First-principles data

Within GFN1-xTB (tight binding), tetragonal ordered Si0.125Ge0.875 in P-4m2 (at a pressure of 6 GPa) is found to have a volume of 22.4 Å³ per atom.

In experiments on unstrained AgSb2F12 (P-1), the volume is 14.65 Å³/atom (diffraction). AgSb2F12 in P-1 (-1.6% biaxial strain in the (001) plane) was studied in rVV10, where its volume equals 14.2 Å³ per atom.

Within DFT-LDA, hexagonal CoNi3SiGe in P-6m2 is found to have a volume of 10.7 Å³ per atom.

ZnAl2C in R-3m was studied in r2SCAN meta-GGA, where its volume equals 14.6 Å³ per atom.